Computed values

RuIn3 (P42/mnm), C on In's site, site 4c at 0 0.5 0, in the growth that favours it most by r2SCAN with HSE06 band edges (remark: further charges may be stable) -> formation energy with Fermi level in mid gap 2.91 eV
1T-TiTe2 (P-3m1), (0001) surface plane, Te termination above Ti by r2SCAN+rVV10 -> work function 5.03 eV; vs measured: TiTe2 (1T-CdI2 type, P-3m1): work function = 5.5 eV ((001) face, very-low-energy electron diffraction)
MgGeTe2 (R-3m), antisite tellurium on the germanium sublattice (Te_Ge), Δμ at the growth limit of lowest defect ΔH_f by r2SCAN+rVV10 with HSE06 band edges (remark: further charges may be stable) -> formation energy with Fermi level in mid gap 1.16 eV
ZrO2, F migration by the vacancy mechanism, monoclinic, on O's site, paired with a vacancy of O, charge +3 by RPA+ on HSE06's orbitals (remark: The guest and the vacancy have formal charges of one sign, so they may repel, and be kept together only by the definition; this method missed its lab check) -> migration barrier (within the (1 0 0) plane) 1.30 eV
Cu2BeSiSe4 (I-42m), Cu on Be's site by r2SCAN with HSE06 band edges -> unpaired electrons (charge 0) 1, unpaired electrons (charge -1) 0.00
Ba2ZnS3 (Pnma), (100) surface plane, a half layer of Ba termination above S by r2SCAN+rVV10 -> filled surface states above valence top 0.17 eV, tensile surface stress averaged over directions 0.2 N/m
cubic Sc2O3, substitutional manganese on the scandium site (Mn_Sc), crystallographic site 24d, x/a = 0.29, y/b = 0, z/c = 0.25 by r2SCAN with HSE06 band edges -> unpaired electrons (charge +2) 2, unpaired electrons (charge +1) 3, unpaired electrons (charge 0) 4, unpaired electrons (charge -1) 5, unpaired electrons (charge -2) 4
bixbyite In2O3, hafnium-titanium pair (Hf_In–Ti_In) by HSE06 hybrid DFT -> net spin moment (charge +2) 0 μB